DFT results

RbScIn2I6 [No. 146]; PET-MAD-S 1.6 (machine-learned potential); lowest optical phonon frequency at Γ (imaginary shown as negative): 24.95 cm-1
LaYO2Te [No. 107]; PET-OMat-S (machine-learned potential); elastic tensor component C44: 9.22 GPa; ν_VRH: 0.332; vL (polycrystal): 4.247 km/s; polycrystalline shear wave velocity: 2.128 km/s; Debye temperature ΘD from the average sound velocity: 257.5 K
ZnHgSe2 [Cm]; r2SCAN; atomic volume: 25.9 A^3/atom
In2GaAl3N6 [No. 157]; HSE06; calculated smallest direct gap: 2.719 eV
NaYIn2Br6 [R3]; PBEsol (remark: doubtful); orientationally averaged effective hole mass (harmonic average): 5.391 m_0
BaAgSb [No. 194]; SevenNet-0+D3(BJ) (machine-learned potential); formation energy per atom: -0.78 eV per atom
AlAs [P42/mnm], -3.6% uniaxial strain along [110], other dimensions held; HSE06; calculated smallest direct gap: 1.928 eV [lab value: unstrained AlAs (F-43m): smallest direct gap = 3.02 eV (300 K)]
NbF2Cl2 [No. 13], at 4.5 gigapascals; r²SCAN+D3(BJ) (remark: without LO-TO splitting); highest optical phonon frequency at Γ: 539 cm-1
Mg2CuGa3 [No. 25]; PET-OMat-S (machine-learned potential); GH: 10.00 GPa; Hill Young's modulus EH: 28.38 GPa; ν_VRH: 0.419; vL (polycrystal): 3.777 km/s; polycrystalline shear wave velocity: 1.409 km/s; Debye temperature ΘD from the average sound velocity: 182.8 K
LiHg2BSe4 [No. 82], (001)-plane biaxial strain: +1.5%; PET-MAD-S 1.6 (machine-learned potential); atomic volume: 23.4 A^3/atom
TaNb6Pd [Pm-3]; HSE06; calculated bandgap energy: 0.00 eV
LiCo2Ge [No. 225]; r²SCAN-L; atomic volume: 10.8 A^3/atom [lab value: volume = 11.41 Å³/atom (diffraction)]